Calculated properties

| Formula | Symmetry | System | Functional | Remark | Result | experiment |
|---|---|---|---|---|---|---|
| Sb₄AsTe₄Br | - | atomically thin sheet | DFT-PBEsol | doubtful | ionization potential 5.3 eV | - |
| ordered Cs₀.₅Rb₀.₅I | - | (11-20) surface slab, ~11 Å slab cut parallel to the {110} planes of the cubic parent structure | DFT (LDA) | - | electron affinity 2.2 eV | - |
| low cristobalite (silica) | - | - | HSE06@PBE | - | calculated widest gap near the Fermi level 7.526 eV; calculated gap between filled and empty levels 7.526 eV | SiO2 (amorphous): band gap = 8.9 eV (approximate) |
| InGaSSe | P3m1 | neutral In interstitial, 32-atom cell, from the pure elements | PBE+D3 | doubtful: it includes the strain energy of another functional's geometry | formation energy 1.5 eV | - |
| ordered Ge₁.₅Si₁.₅N₄ | C2 | neutral Ge vacancy (site 1 of 2), periodic cell with 28 atoms | DFT-PBEsol | doubtful | net spin moment of the cell 4 μB | - |
| HfVS₄ | P2/m | atomically thin sheet, 1L | DFT (LDA) | - | magnetic moment 0.1 μB/atom | - |
| SrCdGeTe₄ | - | (100) surface slab, approximately 13 Å thick, indexed in the ordered unit cell, with Se on the outermost Te sites | DFT-PBE | - | mean distance to the nearest neighbour 2.705 Å; height between the outermost atoms 11.00 Å; distance from a replaced site to the nearest atom of the rest of the film 2.397 Å | - |
| KO₃Br | R3m | (11-20) facet, 12.1 Å thick film | HSE06@PBE | - | ionization potential 7.6 eV | - |
| RuNiSi₄ | P4/mmm | (101) facet, 15.9 Å thick film | DFT (r2SCAN) | doubtful: the cells may differ in a second way, such as a distortion that only some of them made, so their differences needn't come from the stated change | surface energy 1.2 J/m2 | - |
| AlGaMgO₄ | R3m | (11-20) facet, 6.3 Å thick film | DFT-PBE | - | mean distance to the nearest neighbour 1.867 Å; distance between the film's outermost nuclei 5.561 Å; shortest distance between two atoms 1.791 Å | - |
| MgGeN2 | P3m1 | - | hybrid DFT (HSE06) | - | calculated smallest direct gap 1.262 eV | MgGeN2 (Pna21): band gap = 4.28 eV (film, optical transmittance) |
| BiSbTe3 | C2/m | sheet, 2 layers | PBE+D3(BJ) | - | ionization potential 4.8 eV | - |
| AlB2-type YB2 | P6/mmm | neutral H interstitial, 24-atom cell | DFT (r2SCAN) | - | density of states within about 0.4 eV of the Fermi level 0.260 states/eV per atom | - |
| PtPdGeSi | P21/m | (010) surface, 5.4 Å film | DFT-PBEsol | - | density of states within about 0.2 eV of the Fermi level 0.448 states/eV per atom | - |
| spinel cadmium gallate | Fd-3m | neutral Cd vacancy, 28-atom cell, μi = μi(pure element) | DFT (r2SCAN) | - | formation energy 5.8 eV | - |
| ferroelectric lithium niobate | - | (11-20) facet, 10.4 Å thick film | HSE06@PBE | - | calculated band gap 5.0 eV | bulk LiNbO3 (trigonal, R3c): band gap = 4.0 eV |